Calculated properties

Calculations on the (100) facet of cubic FeMoGe [F-43m] (without spin polarization) with r2SCAN+rVV10 yield a surface energy γ of 3.4 J/m². With r2SCAN+rVV10, we obtain for tetragonal Mn4CN [I-4m2] a highest magnetic moment on any atom of 3.13 μB, a saturation magnetization of 0.03 T, an absolute value of the spin polarization at E_F of 1 % and an energy change from FM to the most stable non-FM ordering of -103 meV per magnetic atom. With DFT-r2SCAN, we obtain for orthorhombic Zn2Ag2O5 [Pna2_1] a calculated VBM–CBM gap of 1.1 eV. With r2SCAN+rVV10, we obtain for monoclinic Nb2ZrO7 [P2_1/c] an atomic volume of 12 A^3/atom. With DFT-r2SCAN, we obtain for Be3WN4 [I-42m] a formation enthalpy of -1.0 eV per atom. With DFT-r2SCAN, we obtain for the (010) facet of orthorhombic Mo4CH2 [Pbam] a surface energy γ of 2.3 J/m². Calculations on LiSiPS [Pca21] with DFT-r2SCAN yield a G of 29 GPa and a Young's modulus E of 73 GPa. Calculations on rhombohedral TiNaSe2 [R-3m] (u: 3.3, j: 0.47, bands: r2scan, kelvin: 760) with r2SCAN+DMFT on the frontier bands at 760 K with U = 3.3 eV and J = 0.47 eV yield a single-axis instantaneous local moment (frontier-band DMFT) of 1.01 μB. With DFT-r2SCAN, we obtain for cubic Mo2Ta2SrBa3O12 [Pn-3m] a B_0 of 174 GPa. With DFT-r2SCAN, we obtain for orthorhombic Fe2MnGe2 [Pmma] a net spin moment of 0.0 μB per atom. With r2SCAN+U, we obtain for orthorhombic Ti2Si2O7 [Fdd2] an atomic volume of 11 A^3/atom. With r2SCAN+U, we obtain for rhombohedral GaCuLa2O6 [R32] a formation enthalpy of -2.6 eV per atom. Calculations on Gd2Ni2O5 [P4/mmm] with r2SCAN+U yield a spin-spiral energy gain over the lowest collinear state of 0.0 meV per magnetic atom, a proportion of the spin-twist energy penalty cancelled by competing interactions of 10 %, an angle away from parallel or antiparallel alignment for the spiral's nearest rotating spins of 0.00 deg and a turn angle per unit length of the magnetic spiral of 0 ° per nm. With DFT-r2SCAN, we obtain for triclinic Bi4Sn2Cu2Sr [P1] a calculated VBM–CBM gap of 0.0 eV. Calculations on LaNi2Au3Sb4 [Amm2] with r2SCAN+rVV10 yield a formation enthalpy of -0.2 eV per atom. Calculations on Y2VMoO6 [P21/c] with DFT-HSE06 yield a calculated VBM–CBM gap of 2.1 eV. With DFT-HSE06, we obtain for rhombohedral Fe4LiNa3O12 [R3] a calculated VBM–CBM gap of 2.6 eV. Calculations on orthorhombic Ti3B2 [Pmn2_1] with DFT-r2SCAN yield a formation enthalpy of -0.7 eV per atom. With DFT-r2SCAN, we obtain for monoclinic Nb8C [P2_1/m] a mass density of 8.32 g/cm³, an energy above the convex hull of competing phases of 23 meV per atom, an energy of cohesion of 6.74 eV per atom and a total DOS at the Fermi energy of 1.03 per eV per atom. Calculations on orthorhombic Mg2SrO3 [Cmc2_1] with DFT-r2SCAN yield a formation enthalpy of -2.9 eV per atom. Calculations on tetragonal potassium ferrite [I-42d] with r2SCAN+U yield a mass density of 3.35 g/cm³. With r2SCAN+rVV10, we obtain for monoclinic RuBiF7 [P2_1/c] (remark: the magnetic order is undecided) a highest magnetic moment on any atom of 1.15 μB, a saturation magnetization of 0.00 T and an energy change from FM to the most stable non-FM ordering of -1 meV per magnetic atom. With DFT-r2SCAN, we obtain for La2TiO5 [Pnma] an atomic volume of 15 A^3/atom. Experiment gives it a volume of 15.46 Å³/atom (293 K, diffraction). With DFT-r2SCAN, we obtain for orthorhombic In2SrBaSe5 [Pca2_1] a calculated VBM–CBM gap of 1.8 eV.